First-principles data

| Crystal | Symmetry | System | experiment | Method | Remark | Result |
|---|---|---|---|---|---|---|
| rhombohedral Sb | R-3m | +0.5% uniaxial strain along [11-20] | - | PET-MAD-S 1.6 (machine-learned potential) | - | total energy per atom referenced to zero strain 0.128 meV/atom; uniaxial stress (+ tensile, − compressive) 0.253 GPa |
| CrB | Cmcm | -2% uniaxial strain along [010] | unstrained CrB (Cmcm): volume 8.50 Å³/atom (diffraction) | r2SCAN meta-GGA | - | V/N 8 A^3/atom |
| Sr2TiVO6 | P4/mmm | - | - | DFT (PBE) | doubtful: it includes the strain energy of another functional's geometry | E$_{form}$ -2.9 eV/atom |
| Ga2PAs | Pm | -1.2% biaxial strain in the (010) plane | - | DFT (PBE) | - | hole effective mass m$_{h}$* harmonically averaged over directions 0.133 m_e; total energy per atom referenced to zero strain 3.210 meV/atom; avg. in-plane stress (+ = tension) -1.901 GPa |
| MnZnO$_{2}$ | I4$_{1}$/amd | - | - | PW91 | - | net spin moment 1.2 μB/atom |
| FeNiP | Pm | -2% biaxial strain in the (010) plane | - | DFT (PBEsol) | doubtful | electronic DOS in a window of about ±0.2 eV centered on the Fermi energy 0.433 states/eV per atom; spin polarization around the Fermi energy -56.46 % |
| iron(III) tantalate (FeTaO$_{4}$) | P2/c | - | - | DFT (PBEsol) | - | E$_{form}$ -2.2 eV/atom |
| Mg$_{2}$GeSiO$_{6}$ | Cc | - | - | DFT (PBEsol) | - | theoretical E$_{g}$ (direct) 3.767 eV |